Calculated properties

La3NbO7 (Cmcm) / GGA-PBEsol / computed width of the largest electronic gap close to E_F: 2.884 eV / computed gap between the highest occupied and lowest unoccupied levels: 2.884 eV; vs experimental value: La3NbO7 (phase not stated): band gap 3.9 eV (powder)
Be4CdZn3Te8 (P3m1, no. 156), neutral Be-site vacancy (site 1 of 4), calculated in a cell of 48 atoms / GGA-PBEsol (remark: doubtful) / computed width of the largest electronic gap close to E_F: 1.184 eV
Rb3TaS2Se2 (Fmm2), neutral Xe interstitial, 32-atom cell / HSE06 / computed width of the largest electronic gap close to E_F: 3.264 eV / computed gap between the highest occupied and lowest unoccupied levels: 3.264 eV
Ag3PSe4 (Pmn21, no. 31), Fe atom occupying an Ag lattice site (site 2 of 2), 1 of 12 replaced / r²SCAN+rVV10 (remark: doubtful) / computed width of the largest electronic gap close to E_F: 0.310 eV
Ga2Al2AsSb3 (P-4m2) / LDA / computed width of the largest electronic gap close to E_F: 0.453 eV / computed gap between the highest occupied and lowest unoccupied levels: 0.453 eV
Sc3In3Ga2N8 (Cm, no. 8), neutral Ga-on-In antisite (site 3 of 3), calculated in a cell of 48 atoms / HSE06 / computed width of the largest electronic gap close to E_F: 2.391 eV / computed gap between the highest occupied and lowest unoccupied levels: 2.391 eV
NaAcTe2 (R-3m, no. 166) / mBJ / computed width of the largest electronic gap close to E_F: 2.290 eV / computed gap between the highest occupied and lowest unoccupied levels: 2.290 eV
BaMgAsH (P3m1, no. 156) / TASK / computed width of the largest electronic gap close to E_F: 3.069 eV / computed gap between the highest occupied and lowest unoccupied levels: 3.069 eV
BaBOF3 (P21/c, no. 14), H atom occupying a F lattice site (site 2 of 3), 1 of 24 replaced / HISS (remark: doubtful: the cell isn't fully relaxed) / computed width of the largest electronic gap close to E_F: 7.316 eV / computed gap between the highest occupied and lowest unoccupied levels: 7.316 eV
In3AlP3As (Cm), neutral In-on-Al antisite (next to 3 As and 1 P), 32-atom cell / HSE06 / computed width of the largest electronic gap close to E_F: 1.602 eV / computed gap between the highest occupied and lowest unoccupied levels: 1.602 eV
gold(I) iodide (Cmcm, no. 63) / HSE06+D3(BJ) / computed width of the largest electronic gap close to E_F: 2.499 eV / computed gap between the highest occupied and lowest unoccupied levels: 2.499 eV
BeCdSe2 (I-42d, no. 122), Mg atom occupying a Be lattice site, 1 of 8 replaced / HSE06 / computed width of the largest electronic gap close to E_F: 2.716 eV / computed gap between the highest occupied and lowest unoccupied levels: 2.716 eV
CsCoC4O4 (I-4, no. 82), Cl atom occupying an O lattice site, 1 of 16 replaced / r²SCAN+rVV10 / computed width of the largest electronic gap close to E_F: 1.318 eV / computed gap between the highest occupied and lowest unoccupied levels: 1.318 eV
Na3MgHP2O8 (P-1), Ge substituting for P, 1 in 6 / HSE06 / computed width of the largest electronic gap close to E_F: 4.494 eV / computed gap between the highest occupied and lowest unoccupied levels: 1.854 eV / net spin magnetic moment per cell: 1 μB / highest spin moment of any atom: 0.749 μB
BaAu2O2 (I41/amd, no. 141), neutral interstitial H atom, calculated in a cell of 30 atoms / HSE06 / computed width of the largest electronic gap close to E_F: 0.833 eV / computed gap between the highest occupied and lowest unoccupied levels: 0.762 eV / net spin magnetic moment per cell: 1 μB / highest spin moment of any atom: 0.148 μB
ilmenite-type calcium stannate / rev-vdW-DF2 / computed width of the largest electronic gap close to E_F: 3.159 eV / computed gap between the highest occupied and lowest unoccupied levels: 3.159 eV; vs experimental value: band gap 4.4 eV (powder, optical absorption)
KSe (P-62m), neutral Se vacancy (site 1 of 2), 36-atom cell / r²SCAN+D3(BJ)-ATM / computed width of the largest electronic gap close to E_F: 1.132 eV / computed gap between the highest occupied and lowest unoccupied levels: 1.132 eV
molybdite (molybdenum trioxide), Mn atom occupying a Mo lattice site, 25% Mn doping / revPBE0 / computed width of the largest electronic gap close to E_F: 2.396 eV / computed gap between the highest occupied and lowest unoccupied levels: 2.396 eV / net spin magnetic moment per cell: 1 μB / highest spin moment of any atom: 1.325 μB; vs experimental value: undoped MoO3 (Pnma): optical gap 3.0 eV (optical absorption)
palmierite-type strontium orthovanadate, Cu atom occupying a vanadium lattice site, 1 of 4 replaced / r²SCAN (remark: doubtful: the cell's symmetry or starting geometry may have kept it from a lower structure) / computed width of the largest electronic gap close to E_F: 2.502 eV / computed gap between the highest occupied and lowest unoccupied levels: 0.000 eV; vs experimental value: undoped Sr3V2O8 (R-3m): band gap 3.45 eV (powder, 295 K, UV-visible diffuse reflectance)
Zn3S2Se (P63mc), neutral Se vacancy, 48-atom cell / DD-r²SCANH / computed width of the largest electronic gap close to E_F: 2.470 eV / computed gap between the highest occupied and lowest unoccupied levels: 2.470 eV
MgVSiO5 (Cc, no. 9), neutral Si-on-vanadium antisite, calculated in a cell of 32 atoms / vdW-DF-cx / computed width of the largest electronic gap close to E_F: 1.703 eV / computed gap between the highest occupied and lowest unoccupied levels: 0.191 eV
In5Ga3N8 (Pm, no. 6) / HSE06 / computed width of the largest electronic gap close to E_F: 1.302 eV / computed gap between the highest occupied and lowest unoccupied levels: 1.302 eV
vacancy-ordered double perovskite rubidium hexaiodotellurate (P4/mnc, no. 128), neutral Te-site vacancy, calculated in a cell of 36 atoms / GGA-PBEsol (remark: doubtful: the cell, or its vacuum, may be too small for this result) / computed width of the largest electronic gap close to E_F: 0.387 eV / computed gap between the highest occupied and lowest unoccupied levels: 0.387 eV; vs experimental value: undoped Rb2TeI6 (P4/mnc): optical gap 1.43 eV (optical)
GaAlBN3 (Cc, no. 9), neutral Al-site vacancy, calculated in a cell of 36 atoms / GW (G₀W₀@r²SCAN) / computed width of the largest electronic gap close to E_F: 3.029 eV
Tl2Sn2S3 (C2/c, no. 15) / HSE06 / computed width of the largest electronic gap close to E_F: 1.271 eV / computed gap between the highest occupied and lowest unoccupied levels: 1.271 eV
Sn2Ge3S2Se3 (Cm, no. 8) / HSE06 / computed width of the largest electronic gap close to E_F: 0.364 eV / computed gap between the highest occupied and lowest unoccupied levels: 0.364 eV
ZnWO4 (P2/c), Mo substituting for Zn, 1 in 4 / r²SCAN+rVV10 / computed width of the largest electronic gap close to E_F: 1.837 eV / computed gap between the highest occupied and lowest unoccupied levels: 0.065 eV
Zr2Se3Te, neutral Se-site vacancy (site 3 of 3) in a sheet, calculated in a cell of 24 atoms / GGA-PBEsol / computed width of the largest electronic gap close to E_F: 0.555 eV / computed gap between the highest occupied and lowest unoccupied levels: 0.000 eV
CsBiSe2 (R-3m, no. 166), Pb atom occupying a Bi lattice site, 1 of 7 replaced / mBJ / computed width of the largest electronic gap close to E_F: 1.181 eV / computed gap between the highest occupied and lowest unoccupied levels: 0.287 eV
Ga6AlAs4Sb3 (P1, no. 1), Sn atom occupying an As lattice site (site 2 of 4), 1 of 8 replaced / r²SCAN / computed width of the largest electronic gap close to E_F: 0.448 eV / computed gap between the highest occupied and lowest unoccupied levels: 0.000 eV
Pb4SnSTe4 (C2/m) / HSE12 / computed width of the largest electronic gap close to E_F: 0.909 eV / computed gap between the highest occupied and lowest unoccupied levels: 0.909 eV
Mg2CdZn5O8 (R3m, no. 160), neutral O-site vacancy (site 8 of 8), calculated in a cell of 48 atoms / N12 / computed width of the largest electronic gap close to E_F: 1.258 eV / computed gap between the highest occupied and lowest unoccupied levels: 1.258 eV